Simulation summary

Pd2 Pt1 W1 in I4/mmm; MACE-MPA-0 (machine-learned potential); Hill shear modulus 101.7 GPa; modulus of elasticity (Hill average) 268.3 GPa; c11 333.6 GPa; c12 222.9 GPa; c13 188.8 GPa; c33 357.2 GPa
Fe1 Nb1 O3 in R-3c; r²SCAN; cell volume per atom 11.4 Å³/atom
V3IrN in Pm-3m; WC; electronic DOS in a window of about ±0.2 eV centered on the Fermi energy 0.787 states/eV per atom
Sc2MnIr2NiAl2 in P-4m2; r²SCAN (remark: doubtful); frequency of the lowest Γ-point optical mode (negative values denote imaginary frequencies) 93.66 1/cm
Ag4 Ba2 In1 Si3 in P-4m2; PBEsol (remark: without LO-TO splitting); highest-frequency Γ mode without LO–TO splitting 271 1/cm
C12H16Cl4N2O6Pt in P-1; HISS; calculated E_g^dir 3.180 eV
MgCu2SiSe4 in Pmn21, +1.5% biaxial strain in the (010) plane; r²SCAN; cell volume per atom 22.3 Å³/atom; vs measured: unstrained MgCu2SiSe4 (Pmn21): volume = 21.98 Å³/atom (293 K, diffraction)
Al6 Cu1 Sb2 in P-62m; r²SCAN; ΔE_f 0.15 eV/atom
Cu3 Hf2 Ti2 in P3m1; PET-MAD-S 1.6 (machine-learned potential) (remark: without LO-TO splitting); highest-frequency Γ mode without LO–TO splitting 277 1/cm
S1 Sn1 in P2_1/m, (010)-plane biaxial strain: -1.5%; PET-MAD-S 1.6 (machine-learned potential); cell volume per atom 24.6 Å³/atom; vs measured: unstrained S1 Sn1 (Pnma): volume = 24.31 Å³/atom (diffraction)
Fe1 V1 in Imma; BLYP (remark: doubtful: it includes the strain energy of another functional's geometry); ΔE_f -0.08 eV/atom
CdV2O6 in Amm2; PBEsol; electron effective mass 1.44 mₑ
Cs4HClBr2 in P2/m; PBEsol; lattice parameter a 8.483 Å; lattice parameter b 4.900 Å; lattice parameter c 8.522 Å; volumetric mass density 3.615 g/cm³; mean nearest-neighbour distance 3.400 Å; β (conventional cell) 109.3 °
Al5 Ir1 Ta2 in C2/m, +3.6% axial strain in the [010] direction; PBEsol; cell volume per atom 15.9 Å³/atom
MoCo3 in P4/mmm; r²SCAN (remark: doubtful); ΔE_f 0.10 eV/atom; vs measured: MoCo3 (P63/mmc): formation enthalpy = -21.2 kJ/mol (298 K, solid-electrolyte emf data)
Ag1 Au7 Cu1 Sn2 in Cm, uniaxial ε_[100] = -2.25%, ε_⊥ = 0; HSEsol; electronic DOS in a window of about ±0.4 eV centered on the Fermi energy 0.264 states/eV per atom
Au1 Bi2 Cu2 Ni3 in Amm2; PBEsol; electronic DOS in a window of about ±0.2 eV centered on the Fermi energy 0.611 states/eV per atom
Au1 Pd3 Y2 in P4mm; PBEsol; frequency of the lowest Γ-point optical mode (negative values denote imaginary frequencies) 59.31 1/cm
C1 Hf2 Se1 in P6_3/mmc; SCAN; electronic DOS in a window of about ±0.2 eV centered on the Fermi energy 0.163 states/eV per atom
CaIrO3-type MgGeO3, (001)-plane biaxial strain: +0.5%; PBEsol; electron effective mass 0.27 mₑ
Pb1 S5 Sr4 in I4/mmm; SevenNet-l3i5 (machine-learned potential); c44 19.60 GPa; Poisson's ratio (Voigt–Reuss–Hill average) 0.273; longitudinal wave speed c_L in a polycrystal 4.441 km/s; aggregate shear-wave velocity V_S 2.481 km/s; elastic Debye temperature θ_D 271.6 K
O2 W1 in R3m; HSE06+D3(BJ); calculated energy gap 1.63 eV
Ag3 Cu3 Ga2 in Pmmm; r²SCAN; cell volume per atom 14.6 Å³/atom
Ba2 Bi1 O6 Ru1 in Fm-3m; MVS (remark: not the ground state); magnetic moment 0.30 μB per atom
ordered Hf0.5Zr0.5As0.5P0.5 in P-6m2; rSCAN; electronic DOS in a window of about ±0.2 eV centered on the Fermi energy 0.255 states/eV per atom
Pd1 S1 in P6_3/mmc, (0001)-plane biaxial strain: -1%; r²SCAN; frequency of the lowest Γ-point optical mode (negative values denote imaginary frequencies) 91.81 1/cm
Br6 Rb1 V1 in F-43m; HSE06; calculated E_g^dir 1.366 eV; median optical transition energy E_med 3.859 eV
ordered SrZr0.5Ti0.5O3 in C2/m; optB88-vdW (remark: doubtful: it includes the strain energy of another functional's geometry); ΔE_f -3.57 eV/atom
LaAuCuGa2 in P4/nmm, +0.5% biaxial strain in the (001) plane; r²SCAN; cell volume per atom 19.5 Å³/atom
Fe5 Ni1 Rh4 in P3m1; r²SCAN+rVV10; electronic DOS in a window of about ±0.2 eV centered on the Fermi energy 1.108 states/eV per atom; spin polarization near the Fermi level -37.17 %; maximum atom-resolved spin moment 3.111 Bohr magnetons
Mg2ScTiIr2Zn2 in P-4m2; r²SCAN+SOC; electronic DOS in a window of about ±0.2 eV centered on the Fermi energy 0.598 states/eV per atom
Ca3 Ir2 Sr2 in C2/m; mBEEF; cell volume per atom 30.4 Å³/atom